Simulation summary

Formula & Symmetry & Case & Theory & Computed E_g (direct) [eV] & experiment \\
\hline
GaF3 & R-3c & on the r2SCAN structure & HISS & 9.15 & band gap = 9.8 eV \\
BST 50/50 & Fm-3m & structure relaxed at the r²SCAN level & LC-ωPBE & 8.52 & BaSrTi2O6 (alloy, Pm-3m): smallest direct gap = 3.96 eV (film, optical transmittance) \\
orthorhombic lanthanum gallium oxide & Pnma & - & PBE+D3 & 3.67 & band gap = 4.4 eV (orthorhombic perovskite) \\
zinc gallium oxide spinel & - & structure relaxed at the r²SCAN level & r2SCAN0 & 5.74 & - \\
pyrite-type nickel diselenide & - & - & B3LYP & 2.09 & - \\
Nb₂K₃AsSe₁₁ & Cc & using the r2SCAN-rVV10 relaxed structure & G₀W₀@r2SCAN & 2.31 & - \\
Tl3AsSe3 & R3m & - & HSE06+D3 & 0.79 & band gap = 1.3 eV \\
defect chalcopyrite In₂HgTe₄ & - & using the r2SCAN-rVV10 relaxed structure & an optimally tuned hybrid with spin-orbit coupling & 1.12 & band gap = 0.86 eV (defect chalcopyrite (uncertain), 298 K) \\